DFT results

According to rev-vdW-DF2, an ultrathin sheet of AuTlI4 (P21/c, #14) (1 monolayer) has an E_vac − E_VBM of 6.13 eV. At the r2SCAN level, the (100) surface of ZrTiO4 (Pmma) (5.8 Å film) shows a surface formation energy of 0.92 J/m². According to HSE06@PBE, Ba2YNbO6 (Fm-3m, #225) has a computed band gap Eg of 4.88 eV. Experiment gives it a band gap of 3.8 eV (powder, diffuse reflectance). According to PBEsol, the (001) surface of rutile HfO2 (P42/mnm) (6.4 Å film) has a surface formation energy of 1.72 J/m². At the MACE-MPA-0 (machine-learned potential) level, BaSrAl4Ga4 (C2/m, #12) shows a K0 of 51 GPa. At the PBE level, the Nb_Ti defect in SrPbTi2O6 (I4mm, #107) (substitution level 1/6) (remark: doubtful) shows a substitution energy E_sub of 1.27 eV. At the LDA level, the neutral As_Al defect (site 2 of 5) in Al5GaAs2Sb4 (C2, #5) (36-atom cell, μi = μi(pure element)) shows a defect formation enthalpy ΔHf of 1.48 eV. According to LDA, an ultrathin sheet of Janus SnSSe (1 monolayer) (remark: doubtful) has an E_vac − E_VBM of 6.19 eV.